PBE gives CaCo₄O₈ (#166) (-1% uniaxial strain along [0001]) a net magnetic moment of 0.15 μB per atom.

PET-OMat-S (machine-learned potential) predicts that 3R-CaSi2 (R-3m) (-1.2% biaxial strain in the (0001) plane) has a volume of 22.2 Å³ per atom. Experimentally, unstrained CaSi2 (P-3m1) has a volume of 22.25 Å³/atom (diffraction).

PBE gives MgZn2Te3 (P-4m2) a mean electron effective mass of 0.12 electron masses.

LDA gives germanium tetrafluoride (GeF₄) (#139) (remark: doubtful: it relaxed to a cell whose proportions differ from the given one's by over 8%) a volume of 10.8 Å³ per atom. Experimentally, GeF4 (I-43m) has a volume of 16.50 Å³/atom (diffraction).

PBEsol gives ordered YTa₀.₅Nb₀.₅O₄ (#3) a hole mass (harmonic mean over directions) of 1.762 m_e.

WC gives IrCuAl (#216) a density of states within about 0.2 eV of the Fermi level of 0.450 states/eV per atom and a mean Fermi velocity of 4.954 10⁵ m/s.

PBE gives AgCuAl₂ (#160) a lattice constant a of 2.886 Å, a lattice constant c of 25.94 Å, a density of 6.001 g/cm³ and a mean distance to the nearest neighbour of 2.661 Å.

PBEsol gives GeSi2N4 (Pm) (-2.4% biaxial strain in the (001) plane) a computed smallest direct gap of 3.825 eV.

PBE+D3(BJ) predicts that niobium diarsenide (NbAs₂) (#139) (on the lattice of WAs2) has a density of states within about 0.2 eV of the Fermi level of 0.757 states/eV per atom and a mean Fermi velocity of 4.652 10⁵ m/s.

HSE06 gives copper(I) selenide (Cu₂Se) (#166) a computed band gap of 1.62 eV. Experiment gives Cu2Se (phase not stated) a band gap of 1.4 eV.

PET-OMat-S (machine-learned potential) predicts that Si2AlMo2N5 (R3m) has a lowest optical phonon at the zone centre (negative if imaginary) of -77.12 cm⁻¹.

PBEsol predicts that B20-type manganese monogermanide (+1.5% biaxial strain in the (001) plane) has a density of states within about 0.2 eV of the Fermi level of 0.568 states/eV per atom, a spin polarisation near the Fermi level of -5.00 %, a largest spin moment on one atom of 2.068 μB, an energy relative to the unstrained cell of 4.777 meV/atom and a mean in-plane stress, positive in tension of 4.362 GPa. When unstrained MnGe (B20 cubic, P213) is measured, the ordered moment is 1.83 μB (for Mn, 10 K, neutron powder diffraction).

PBEsol predicts that a nanosheet of VZrS₄ has a net magnetic moment of 0.16 μB per atom.

PBE predicts that Ti (Im-3m) has a density of states at the Fermi level of 2.211 states/eV per atom and a mean Fermi velocity of 2.981 10⁵ m/s.

RPBE predicts that Y₃Hf₃CoHg₂ (#38) has a density of states within about 0.2 eV of the Fermi level of 1.258 states/eV per atom.

PBE gives La₃MnBi₅ (#193) a largest spin moment on one atom of 3.650 μB.

PBEsol predicts that PbSnSSe (#25) has a lowest optical phonon at the zone centre (negative if imaginary) of 34.31 cm⁻¹.

PBEsol predicts that L11 NiCu (-2.4% biaxial strain in the (0001) plane) has a volume of 10.5 Å³ per atom.

HSEsol gives InGaAl2N4 (P3m1) (+2% biaxial strain in the (0001) plane) a computed smallest direct gap of 2.310 eV.

HSE06@PBE gives w-boron nitride (#186) a computed smallest direct gap of 9.907 eV. Experiment gives BN (hexagonal layered, P63/mmc) a smallest direct gap of 6.36 eV (film, 300 K, photocurrent excitation spectroscopy).

PBE0@PBE gives SnSSe (#10) a computed band gap of 2.01 eV. Experiment gives SnSSe (alloy, P-3m1) a band gap of 1.59 eV (nanostructure, diffuse reflectance).

PBE predicts that HgGeNAs (#156) (remark: without LO-TO splitting) has a highest zone-center phonon frequency of 628 cm⁻¹.

LDA gives alpha-tantalum hemicarbide (-1.5% biaxial strain in the (0001) plane, other dimensions held) (remark: doubtful: the k-mesh, or the interpolation on it, may be too coarse) a density of states within about 0.2 eV of the Fermi level of 0.228 states/eV per atom and a mean Fermi velocity of 3.951 10⁵ m/s.

PBEsol gives ZrNbN₂ (#123) (-1.2% biaxial strain in the (110) plane) a computed band gap of 0.00 eV.

GFN1-xTB (tight binding) predicts that indium nitride (InN) (#187) (remark: doubtful: the cell is unstable against strain in DFT) has a bulk modulus of 106 GPa. As measured, InN (wurtzite, P63mc) has a bulk modulus of 125.5 GPa (X-ray diffraction).

r2SCAN gives LaLuTaNbO₈ (#3) (-2% biaxial strain in the (010) plane) a lattice constant a of 5.075 Å, a lattice constant b of 5.702 Å, a lattice constant c of 5.264 Å, a density of 7.847 g/cm³, a mean distance to the nearest neighbour of 1.971 Å and a shortest distance from Nb to its first shell of neighbours of 1.858 Å.

PBEsol+D3(BJ) predicts that GaAlNP (#160) (at 2.5 GPa) has a volume of 14.6 Å³ per atom.

LDA predicts that TiNbGa₂ (#47) (-1.5% biaxial strain in the (001) plane) (remark: without LO-TO splitting) has a highest zone-center phonon frequency of 285 cm⁻¹.

PBE predicts that TaTi₃Si₂Ge₂ (#47) (-3% biaxial strain in the (100) plane) has a longest distance from Ta to its first shell of neighbours of 2.911 Å and a strain normal to the (100) plane of 3.021 %.

EAM (force field) gives Fe₂Co₃Pt₃ (#115) (+1.5% shear strain between [001] and [100]) an energy relative to the unstrained cell of 0.769 meV/atom and a shear stress of 1.330 GPa.

PET-OMat-S (machine-learned potential) predicts that CdGe₄Se₂Te₃ (#107) has a volume of 26.8 Å³ per atom.

PET-MAD-S 1.6 (machine-learned potential) predicts that Mg₂AsI (#160) has a formation energy of -0.82 eV per atom.